With HSE06+D3(BJ), we obtain for a two-dimensional crystal of BiSb$_5$Se$_9$ (remark: doubtful: it includes the strain energy of another functional's geometry) a mixing enthalpy ΔH$_{mix}$ with respect to Bi$_2$Se$_3$ and Sb$_2$Se$_3$ in the same 2D structure of -0.914 meV atom⁻¹.

With PBEsol, we obtain for lead on the antimony site in pyrite-type platinum diantimonide (Pa$\bar{3}$, No. 205) (x_Pb = 6.25%) an average DOS within approximately ±0.4 eV of the Fermi level of 0.258 states/eV per atom.

Calculations on the (110) face of zinc-blende gallium mononitride (d$_{slab}$ = 4.8 Å) with PBEsol yield an IP of 5.62 eV. When GaN (P63mc) is measured, the ionisation energy is 7.5 eV (p-type; sum of electron affinity and band gap).

With PBEsol, we obtain for a neutral tellurium-site vacancy in a sheet of MoSeTe (supercell size: 36 atoms) (remark: doubtful) an electron affinity (EA) of 4.56 eV.

Calculations on aluminum on the silicon site (site 3 of 5) in Sn$_2$Si$_5$Ge$_7$ (Cm, No. 8) (1 of 15 replaced) with r2SCAN+rVV10 (remark: doubtful) yield an energy of substitution of -0.25 eV.

With PW91, we obtain for C11b tungsten silicide a volume of 13.7 A^3/atom. In the lab, it shows a volume of 13.48 Å³/atom (diffraction).

With HSE03, we obtain for MgCd$_2$Zn$_3$O$_6$ (Cm, No. 8) a calculated widest DOS gap near the Fermi level E$_F$ of 1.825 eV and a calculated energy gap between occupied and unoccupied states of 1.825 eV.

Calculations on cubic cadmium monosulfide (F$\bar{4}$3m, No. 216) with PET-OMAD-S+D3(BJ) (machine-learned potential) yield a volume of 24.0 A^3/atom. Measurements on CdS (F-43m) find a volume of 24.81 Å³/atom (diffraction).